Simulation summary

ordered In₀.₆Ga₀.₄As₀.₂Sb₀.₈ (Cm, no. 8) by PET-MAD-S 1.6 (machine-learned potential) => volume 31.1 Å³/atom
Cd3SSeTe (P3m1) by mBJ => calculated widest gap near the Fermi level 1.221 eV, calculated gap between filled and empty levels 1.221 eV
ordered Sc₀.₅In₀.₅N (110) surface (P4/mmm, no. 123), slab thickness = 6.8 Å by rSCAN (remark: doubtful: it includes the strain energy of another functional's geometry) => surface energy 1.08 J/m2
Al2SiO5 (Cmcm), neutral Al vacancy, 48-atom cell by DFT (LDA) => calculated widest gap near the Fermi level 5.178 eV, calculated gap between filled and empty levels 0.000 eV; vs experiment: undoped Al2SiO5 (Pnma): band gap = 9.1 eV (single crystal, XPS valence edge plus core-level electron energy loss onset)
WAlN2 (P3m1), (11-20) surface, 9.0 Å film by vdW-DF-C09 => density of states within about 0.2 eV of the Fermi level 0.270 states/eV per atom
yttrium hexaboride (Pm3̄m, no. 221), neutral C in an interstitial position, Y-rich limit, 28-atom supercell by DFT (PBEsol) => formation energy 3.38 eV
sulfur (P3₂21, no. 154) by PBE+D3(BJ) => density 2.282 g/cm³, mean distance to the nearest neighbour 2.087 Å, lattice constant c 4.433 Å, mean distance from S to its 2 nearest neighbours 2.087 Å; vs experiment: S (S8 molecular solid, Fddd): density = 2.07 g/cm³ (298 K)
wurtzite zinc sulfide, neutral O in an interstitial position, Zn-rich limit, 36-atom supercell by PBE+D4 (remark: doubtful: it includes the strain energy of another functional's geometry) => formation energy 0.46 eV
MnFeCo (Fmm2, no. 42) by DFT (PBEsol) => volume 10.7 Å³/atom
iron, (110)-oriented film, about 14 Å thick, with copper in place of the outermost iron by DFT (PBEsol) => net magnetic moment 1.60 μB/atom
titanium monosilicide (Cmmm, no. 65) by DFT (PBEsol) => density of states within about 0.2 eV of the Fermi level 0.544 states/eV per atom
NiPt, (110)-oriented film, roughly 12 Å in thickness, a {100} face of the cubic parent, outermost platinum substituted with copper by DFT (PBEsol) => net magnetic moment 0.47 μB/atom